Q: What does GGA-PBEsol give for chalcopyrite CdGeAs2 in I-42d (-1.5% biaxial strain in the (110) plane)?
A: The a-axis length is 5.931 Å, the unit-cell edge length c is 11.16 Å, the ρ$_{calc}$ is 5.668 g/cm3, the average nearest-neighbor distance is 2.472 Å, the distance from arsenic to the closest atom in its first coordination shell is 2.430 Å and the longest As–X distance (X = first-shell neighbor) is 2.615 Å.
In the lab, unstrained CdGeAs2 (chalcopyrite, I-42d) shows a density of 5.6 g/cm³ (298 K, crystalline). In the lab, unstrained CdGeAs2 (tetragonal, I-42d) shows a = 5.943, c = 11.217 Å.

Task: estimate the GGA-PBEsol result for VNbO4 in P21/m (+6.75% shear strain between [001] and [100]).
Answer: net magnetic moment μ 0.3 μB/atom

Task: estimate the HISS result for fergusonite LuNbO4 in C2/c (on the lattice of DyNbO4).
Answer: calculated E$_g$^dir 6.220 eV and harmonic mean of the directional hole effective masses 1.649 m_0

Task: estimate the HSE result for Hf2 Pt3 Ru1 Si4 in P$\bar{4}$m2 (pressure: 15 GPa).
Answer: density of states within about 0.2 eV of the Fermi energy 0.240 states/eV per atom

Task: estimate the EAM (force field) result for Al6 Cu1 Pt3 Ti2 in Cmmm (remark: doubtful: it relaxed to a cell whose proportions differ from the given one's by over 8%; without LO-TO splitting).
Answer: maximum zone-center phonon frequency (no LO-TO splitting) 314 cm⁻¹

Task: estimate the GGA-PBEsol result for In2 N1 Sc6 in Fm$\bar{3}$m.
Answer: density of states within about 0.2 eV of the Fermi energy 0.881 states/eV per atom

Task: estimate the rev-vdW-DF2 result for Bi1 Nb1 O6 Pb2 in R3.
Answer: atomic volume 16 Å3/atom

Q: What does GGA-PBEsol give for Mn1 Pt2 Sb1 in Fm$\bar{3}$m (remark: doubtful: the cell is unstable against strain in DFT)?
A: The C$_{11}$ is 139.0 GPa, the C$_{12}$ is 168.1 GPa and the C$_{44}$ is 36.10 GPa.

Task: estimate the HSE result for magnesium telluride in P6$_3$/mmc (pressure: 4 GPa).
Answer: calculated E$_g$^dir 1.357 eV and median photon energy of the optical transitions 5.937 eV
Experiment gives MgTe (zincblende, F-43m) at ambient pressure a band gap of 3.4 eV (direct, low temperature).

Q: What does GGA-PBEsol give for Pu1 Zn2 in P6/mmm?
A: The aggregate shear-wave velocity V$_S$ is 2.073 km s⁻¹ and the θ$_D$ from elastic constants is 263.0 K.

Q: What does AM05 give for Cr1 Ga1 in Pm$\bar{3}$m?
A: The density of states within about 0.4 eV of the Fermi energy is 0.968 states/eV per atom and the largest single-site spin moment (m$_{max}$) is 2.834 Bohr magnetons.

Q: What does SevenNet-l3i5 (machine-learned potential) give for Au4 Li3 in Immm (remark: without LO-TO splitting)?
A: The maximum zone-center phonon frequency (no LO-TO splitting) is 380 cm⁻¹.

Q: What does MACE-MPA-0 (machine-learned potential) give for Mn2Co4SiGe in P4/mmm?
A: The formation enthalpy is -0.4 eV per atom.

Task: estimate the r²SCAN result for In2 S1 Sn1 in I$\bar{4}$2d (+4.5% (001) biaxial strain, out-of-plane dimension fixed).
Answer: calculated electronic band gap 0.0 eV

Task: estimate the r²SCAN result for a sheet of Pb2SSe (remark: doubtful).
Answer: E$_{vac}$ − E$_{VBM}$ 4.5 eV

Q: What does r²SCAN give for Ag2 Ca1 Se4 in I4$_1$/a (pressure: 1 GPa)?
A: The calculated electronic band gap is 0.0 eV.

Q: What does HSE give for Cd4 S3 Te3 Zn2 in Cm?
A: The calculated E$_g$^dir is 1.014 eV.

Q: What does GGA-PBEsol give for Ca1 O5 Si2 in Cmcm?
A: The formation enthalpy is -2.8 eV per atom.
In experiments on Ca1 O5 Si2 (P-1), the formation enthalpy is -2483 kJ/mol, or -3.217 eV per atom (by high-temperature oxide melt calorimetry).

Q: What does HSE give for Mo2Sb3 in R-3c?
A: The density of states within about 0.2 eV of the Fermi energy is 0.768 states/eV per atom.

Task: estimate the PET-MAD-S 1.6 (machine-learned potential) result for F6 In1 Tl1 in P$\bar{3}$ (remark: doubtful: it relaxed to a cell whose proportions differ from the given one's by over 8%).
Answer: G$_{VRH}$ 17.99 GPa, modulus of elasticity (Hill average) 44.38 GPa, maximum phonon frequency at Γ (simulation cell) 591.0 cm⁻¹, total energy with respect to the R$\bar{3}$-ordered phase -0.655 meV atom⁻¹, Voigt-Reuss-Hill Poisson ratio ν$_{VRH}$ 0.233 and speed of sound (longitudinal, polycrystalline) 2.934 km s⁻¹

Q: What does PBEsol+D3(BJ) give for silyl bromide in Cmc2$_1$?
A: The atomic volume is 15 Å3/atom.

Q: What does PET-OMat-S (machine-learned potential) give for Ni1 Pd2 Si2 in P3m1?
A: The formation enthalpy is -0.1 eV per atom.

Task: estimate the EV93 result for Br3 In2 Na1 in C2/c (C2 atomic arrangement with 56% mixed pairs).
Answer: orientationally averaged electronic relative permittivity ε$_r$,∞ 4.391 and long-wavelength index of refraction (isotropic average) 2.095

Task: estimate the r²SCAN+SOC result for MgZnPt6 in Fm-3m (-0.8% biaxial strain in the (111) plane).
Answer: density of states within about 0.2 eV of the Fermi energy 0.855 states/eV per atom, strain energy 2.374 meV atom⁻¹ and mean in-plane normal stress in the tension-positive convention -3.288 GPa

Q: What does LDA give for CsCl-type caesium bromide in Pm$\bar{3}$m?
A: The harmonic mean of the directional hole effective masses is 0.885 m_0.

Q: What does r²SCAN give for Al1 Bi1 Ga1 N1 in P3m1?
A: The density of states within about 0.2 eV of the Fermi energy is 0.254 states/eV per atom.

Task: estimate the SevenNet-l3i5 (machine-learned potential) result for Au5 Ir3 in P4/mmm.
Answer: min. optical phonon freq. at Γ (imag. as negative) 21.84 cm⁻¹

Q: What does GGA-PBEsol give for C5 Ti2 W1 Zr2 in R$\bar{3}$m (R$\bar{3}$m atomic arrangement with 0% mixed pairs)?
A: The calculated electronic band gap is 0.0 eV.

Task: estimate the rSCAN result for BaAl2SnO6 in P4/mmm.
Answer: atomic volume 11 Å3/atom

Task: estimate the r²SCAN result for Ag9 Cu1 in C2/m.
Answer: density of states within about 0.2 eV of the Fermi energy 0.242 states/eV per atom

Task: estimate the r²SCAN result for Nb4 Ru5 V1 in P4/mmm.
Answer: density of states within about 0.2 eV of the Fermi energy 1.005 states/eV per atom

Q: What does r²SCAN give for double perovskite Ba$_2$DySbO$_6$?
A: The atomic volume is 15 Å3/atom.
As measured, it has a volume of 14.98 Å³/atom (diffraction).